Calculated properties

NdMn$_2$Si$_2$ in I4/mmm, no. 139
functional: PBEsol
a: 3.873 Å
cell parameter along the c axis: 10.45 Å
crystal density: 6.572 g/cm^3
average nearest-neighbour interatomic distance: 2.481 Å
minimum first-shell distance around Mn: 2.345 Å
longest Mn–X distance (X = first-shell neighbor): 2.345 Å
lab value: a = 4.003, c = 10.716 Å (diffraction)

Pb3SSe2 in P-3m1
functional: PBEsol
a: 4.266 Å
cell parameter along the c axis: 10.46 Å
crystal density: 8.179 g/cm^3
average nearest-neighbour interatomic distance: 3.004 Å

ScIn2AlO6 in R3, +1% uniaxial strain along [1-100]
functional: PBEsol
a: 5.310 Å
cell parameter along the c axis: 13.95 Å
crystal density: 5.856 g/cm^3
average nearest-neighbour interatomic distance: 1.986 Å
minimum first-shell distance around In: 2.111 Å
longest In–X distance (X = first-shell neighbor): 2.303 Å

WMoSe$_2$Te$_2$ in P$\bar{6}$m2, no. 187, biaxially strained by +2.4% in the (0001) plane
functional: rev-vdW-DF2
a: 3.500 Å
cell parameter along the c axis: 13.39 Å
crystal density: 8.099 g/cm^3
average nearest-neighbour interatomic distance: 2.659 Å
minimum first-shell distance around W: 2.731 Å
longest W–X distance (X = first-shell neighbor): 2.731 Å

WMo$_6$C$_7$ in P$\bar{6}$m2, no. 187, biaxially strained by +1.6% in the (11$\bar{2}$0) plane
functional: r²SCAN
a: 2.943 Å
cell parameter along the c axis: 20.09 Å
crystal density: 9.411 g/cm^3
average nearest-neighbour interatomic distance: 2.210 Å
minimum first-shell distance around C: 2.209 Å
longest C–X distance (X = first-shell neighbor): 2.231 Å

Ni$_8$CN in P4/mmm, no. 123
functional: PBEsol
a: 3.681 Å
cell parameter along the c axis: 7.351 Å
crystal density: 8.263 g/cm^3
average nearest-neighbour interatomic distance: 1.985 Å

GeBiSbTe4 in R3m, -0.8% uniaxial strain along [1-100]
functional: rev-vdW-DF2
a: 4.298 Å
cell parameter along the c axis: 40.23 Å
crystal density: 7.035 g/cm^3
average nearest-neighbour interatomic distance: 3.013 Å
minimum first-shell distance around Ge: 2.892 Å
longest Ge–X distance (X = first-shell neighbor): 3.074 Å

Ru$_3$C in Cmcm, no. 63, at a pressure of 6 GPa
functional: PBE
a: 2.746 Å
b lattice parameter: 8.935 Å
cell parameter along the c axis: 7.537 Å
crystal density: 11.32 g/cm^3
average nearest-neighbour interatomic distance: 2.089 Å
Ru-site bond length averaged over the 2 nearest neighbours: 2.092 Å

NaSb in P4/mmm, no. 123
functional: PBEsol
a: 3.237 Å
cell parameter along the c axis: 4.810 Å
crystal density: 4.770 g/cm^3
average nearest-neighbour interatomic distance: 3.237 Å
lab value: NaSb (monoclinic, P21/c): density = 4.03 g/cm³ (calculated from crystal structure)

TaRuCo2 in P4/mmm
functional: PBE
a: 3.739 Å
cell parameter along the c axis: 3.716 Å
crystal density: 12.78 g/cm^3
average nearest-neighbour interatomic distance: 2.636 Å

GeSb$_2$Se$_4$ in I$\bar{4}$m2, no. 119, at a pressure of 1 GPa
functional: r²SCAN
a: 5.665 Å
cell parameter along the c axis: 11.18 Å
crystal density: 5.850 g/cm^3
average nearest-neighbour interatomic distance: 2.802 Å
minimum first-shell distance around Se: 2.762 Å
longest Se–X distance (X = first-shell neighbor): 2.836 Å

FeCo$_2$CSn in P4/mmm, no. 123, biaxially strained by -0.75% in the (001) plane
functional: PBE
a: 3.811 Å
cell parameter along the c axis: 3.916 Å
crystal density: 8.889 g/cm^3
average nearest-neighbour interatomic distance: 2.074 Å
minimum first-shell distance around Fe: 1.958 Å
longest Fe–X distance (X = first-shell neighbor): 1.958 Å

K$_2$TaNbO$_6$ in Pmm2, no. 25
functional: PBE
a: 4.012 Å
b lattice parameter: 8.026 Å
cell parameter along the c axis: 4.105 Å
crystal density: 5.628 g/cm^3
average nearest-neighbour interatomic distance: 2.119 Å

ordered In$_{0.5}$Al$_{0.5}$As in P3m1, no. 156
functional: PBEsol
a: 4.148 Å
cell parameter along the c axis: 27.33 Å
crystal density: 4.756 g/cm^3
average nearest-neighbour interatomic distance: 2.511 Å
minimum first-shell distance around Al: 2.459 Å
longest Al–X distance (X = first-shell neighbor): 2.513 Å

MoW3S8 in Imm2, -1.6% biaxial strain in the (001) plane
functional: PBE+D3(BJ)
a: 3.102 Å
b lattice parameter: 23.84 Å
cell parameter along the c axis: 5.484 Å
crystal density: 7.402 g/cm^3
average nearest-neighbour interatomic distance: 2.395 Å
minimum first-shell distance around Mo: 2.391 Å

Ba$_2$TiSnO$_6$ in P4/mmm, no. 123
functional: PBE
a: 4.110 Å
cell parameter along the c axis: 8.182 Å
crystal density: 6.456 g/cm^3
average nearest-neighbour interatomic distance: 2.190 Å
minimum first-shell distance around O: 1.971 Å
longest O–X distance (X = first-shell neighbor): 2.120 Å

TiGe2TaO6 in Fm-3m, at 4 GPa
functional: PBEsol
a: 7.783 Å
crystal density: 6.623 g/cm^3
average nearest-neighbour interatomic distance: 2.097 Å
minimum first-shell distance around Ta: 1.963 Å
longest Ta–X distance (X = first-shell neighbor): 1.963 Å
change in cell volume: -1.889 %

ordered Si$_{0.875}$Ge$_{0.125}$ in P$\bar{4}$3m, no. 215
functional: PBE
a: 5.508 Å
crystal density: 2.675 g/cm^3
average nearest-neighbour interatomic distance: 2.380 Å

BaCuB2O5 in C2
functional: PBE
a: 6.494 Å
b lattice parameter: 9.254 Å
cell parameter along the c axis: 4.124 Å
crystal density: 4.081 g/cm^3
average nearest-neighbour interatomic distance: 1.587 Å
lattice parameter β (conventional cell): 96.69 deg
lab value: a = 6.485, b = 9.165, c = 3.971 Å (on the paper's own axes)

Nb$_3$VO$_8$ in P2/m, no. 10, biaxially strained by -4.5% in the (001) plane
functional: PBE
a: 4.613 Å
b lattice parameter: 2.851 Å
cell parameter along the c axis: 10.15 Å
crystal density: 5.696 g/cm^3
average nearest-neighbour interatomic distance: 1.981 Å
minimum first-shell distance around V: 1.974 Å

antiperovskite Lu$_3$InN in Pm$\bar{3}$m, no. 221
functional: PBE
a: 4.692 Å
crystal density: 10.51 g/cm^3
average nearest-neighbour interatomic distance: 2.540 Å
lab value: a = 4.672 Å (cubic)

Ba$_6$AgIn in P$\bar{6}$m2, no. 187, at a pressure of 1 GPa
functional: PBEsol
a: 7.863 Å
crystal density: 5.544 g/cm^3
longest In–X distance (X = first-shell neighbor): 3.934 Å
change in cell volume: -5.681 %

Nb3MoCo8 in P-4m2, at 12 GPa
functional: PBE
a: 4.667 Å
cell parameter along the c axis: 6.600 Å
crystal density: 9.774 g/cm^3
average nearest-neighbour interatomic distance: 2.448 Å
minimum first-shell distance around Nb: 2.675 Å
longest Nb–X distance (X = first-shell neighbor): 2.895 Å

rhombohedral BiFeO3 in R3c
functional: PBE
a: 5.620 Å
cell parameter along the c axis: 14.03 Å
crystal density: 8.119 g/cm^3
average nearest-neighbour interatomic distance: 2.022 Å
lab value: a = 5.574, c = 13.858 Å (rhombohedral perovskite, powder, calcined at 860 C, multiphase sample, XRD Rietveld), density = 8.37 g/cm³